DFT results

At the r2SCAN meta-GGA level, Cd4BeS5 (I-4m2) shows a hole effective mass (harmonic mean over directions) of 0.404 m₀, an isotropic shear modulus μ (Hill approximation) of 21.16 GPa, a modulus of elasticity (Hill average) of 57.39 GPa, a C11 of 97.58 GPa and a C12 of 37.74 GPa.
At the TASK level, MgZn2Se2Te (P3m1) shows a hole effective mass (harmonic mean over directions) of 0.443 m₀.
According to DFT-LDA, the calcium bromide CaBr₂ (R3̄m) (same cell size and shape as SrBr₂) has a hole effective mass (harmonic mean over directions) of 1.099 m₀.
At the r2SCAN+rVV10 level, Sc6SeTe8 (P3m1) shows a hole effective mass (harmonic mean over directions) of 0.279 m₀.
At the SG4 level, ordered PbMgS₀.₅Se₁.₅ (P4mm) (+3% biaxial (110) strain at constant perpendicular cell length) shows a hole effective mass (harmonic mean over directions) of 0.258 m₀, a strain energy per atom of 16.53 meV atom⁻¹ and an average in-plane stress (tensile positive) of 3.230 GPa.
At the DFT (PBEsol) level, AuAlSTe (I2₁2₁2₁) (remark: doubtful: the gap is so narrow that the bands may be inverted) shows a hole effective mass (harmonic mean over directions) of 0.149 m₀.
As measured, unstrained CuMnO2 (triclinic low-temperature crednerite (C-1 setting), P-1) has an ordered moment of 3.03 μB (for Mn, 4 K, neutron powder diffraction). According to vdW-DF2, CuMnO2 (P-1) (+2% uniaxial strain along [100], other dimensions held) has a hole effective mass (harmonic mean over directions) of 1.877 m₀ and a maximum site-projected spin moment of 3.513 μB.
According to rev-vdW-DF2, C2H6Hg (P21/c) (at 0.5 GPa) (remark: doubtful) has a hole effective mass (harmonic mean over directions) of 1.919 m₀.
According to r2SCAN meta-GGA, ordered Mg₀.₅Zn₀.₅SnP₂O₈ (C2/m) ((001) plane strained biaxially by -1.5%) has a hole effective mass (harmonic mean over directions) of 1.910 m₀, a strain energy per atom of 5.477 meV atom⁻¹ and an average in-plane stress (tensile positive) of -4.763 GPa.
At the r2SCAN meta-GGA level, the lead hafnium oxide Pb₂Hf₇O₁₆ (R3̄) (strained +1.8% in shear between [11̄00] and [0001]) (remark: doubtful) shows a hole effective mass (harmonic mean over directions) of 1.059 m₀.
According to DFT (PBEsol), MgLa₂SiO₆ (R3̄) ((0001) plane strained biaxially by -2.4%) has a hole effective mass (harmonic mean over directions) of 1.708 m₀, a strain energy per atom of 15.59 meV atom⁻¹ and an average in-plane stress (tensile positive) of -9.531 GPa.
At the r2SCAN meta-GGA level, ordered CdHf₀.₅Ti₀.₅O₃ (R3) (remark: doubtful) shows a hole effective mass (harmonic mean over directions) of 1.423 m₀.
At the PBEsol+D3(BJ) level, the zinc gallium fluoride ZnGaF₅ (Immm) (under uniaxial strain of +3% in the [100] direction, other dimensions fixed) shows a hole effective mass (harmonic mean over directions) of 3.140 m₀.
At the DFT-LDA level, NaP₃O₄Br₂ (Amm2) (remark: doubtful: it relaxed to a cell whose proportions differ from the given one's by over 8%) shows a hole effective mass (harmonic mean over directions) of 0.782 m₀.
According to MN15-L, Ta2O5 (C2/m) (-2.25% biaxial strain in the (010) plane) has a hole effective mass (harmonic mean over directions) of 1.252 m₀.
At the rSCAN level, B₅AlN₄P₂ (R3) ((0001) plane strained biaxially by +0.5%) shows a hole effective mass (harmonic mean over directions) of 0.812 m₀, a strain energy per atom of 0.867 meV atom⁻¹ and an average in-plane stress (tensile positive) of 3.330 GPa.